Y3AlO6 in R3, no. 146, at 3 GPa by DFT-r2SCAN → volume 12.3 Å³/atom
CsCl-type iron monoaluminide, +1.6% (111) biaxial strain by rev-vdW-DF2 → magnetic moment 0.32 μB/atom
Si9C7 in R3m, no. 160, at 1 GPa by BEEF-vdW (remark: doubtful) → density of states within about 0.4 eV of the Fermi level 0.233 states/eV per atom
BN (boron nitride) in P-6m2, no. 187, +3% uniaxial deformation along [1-100] by rev-vdW-DF2 → theoretical smallest direct gap 4.284 eV [measured: BN (hexagonal (layered), P63/mmc): smallest direct gap 6.42 eV (film, 300 K, photocurrent excitation spectroscopy)]
Fe2Pd in P-3m1, no. 164 by DFT-PBEsol → magnetic moment 1.98 μB/atom
LaAgS in P4/nmm by r²SCAN+D3(BJ) → formation energy -1.19 eV/atom
GeNi6Ga in P4/mmm, no. 123 by DFT-HSE06 → density of states within about 0.2 eV of the Fermi level 0.149 states/eV per atom, spin polarisation near the Fermi level 90.80 %, largest spin moment on one atom 0.641 μB
In4AlN4Sb in R3m by r²SCAN+D4 → theoretical band gap 0.00 eV
InSnBi in P-43m, no. 215 by WC (remark: doubtful) → density of states within about 0.4 eV of the Fermi level 0.569 states/eV per atom
LiAuAl2Se4 in I-42m, no. 121 by DFT-PBEsol → lowest optical phonon at the zone centre (negative if imaginary) 22.59 cm⁻¹
Fe2Ir3 in C2/m, spins 120° spiral by WC → density of states within about 0.4 eV of the Fermi level 1.106 states/eV per atom, largest spin moment on one atom 2.263 μB, energy relative to the parallel start -19.40 meV per Fe atom
C25H20BrNO3 in P1, no. 1, at 1.5 GPa by HISS+SOC → theoretical band gap 4.47 eV